Calculated properties

| Crystal | Symmetry | System | experimental value | Functional | Remark | Result |
|---|---|---|---|---|---|---|
| Ga2AlP3 | Imm2, no. 44 | - | - | SevenNet-l3i5 (machine-learned potential) | - | Hill-averaged shear modulus G_H 40.15 GPa; Hill Young's modulus E_H 102.9 GPa |
| ordered Mg0.5Cd0.5Te | P-4m2, no. 115 | - | - | PET-OMat-S (machine-learned potential) | without LO-TO splitting | maximum zone-center phonon frequency (no LO-TO splitting) 246 1/cm |
| CdS | P6_3mc, no. 186 | - | CdS (F-43m): volume = 24.81 Å³/atom (diffraction) | Stillinger-Weber (force field) | - | cell volume per atom 24.8 Å³ per atom |
| MgSnO2 | P4mm, no. 99 | external pressure of 2 GPa | - | DFT-LDA | - | calculated energy gap 1.11 eV |
| Ge8Si7C | Cm, no. 8 | -1.6% uniaxial deformation along [001] | - | PET-OMat-S (machine-learned potential) | - | cell volume per atom 20.2 Å³ per atom |
| HfC | R3m, no. 160 | - | - | GGA-PBE | - | cell volume per atom 15.9 Å³ per atom |
| R8 Si | R-3, no. 148 | - | bulk modulus = 108 GPa (Si-XII (r8), pressure derivative fixed at 5, compression) | PW91 | - | bulk modulus K 81 GPa |
| CsCl-type IrAl | - | - | - | AM05 | doubtful | electronic density of states near the Fermi level (within about 0.2 eV) 0.261 states/eV per atom |